DFT results

EuCo2Al9 (space group P6/mmm), neutral N interstitial, 24-atom cell, from the pure elements; PBE; formation energy: -0.84 eV
CsI3 (space group Pnma); HSE06; computed electronic band gap: 2.77 eV; vs expt.: band gap 1.79 eV (single crystal)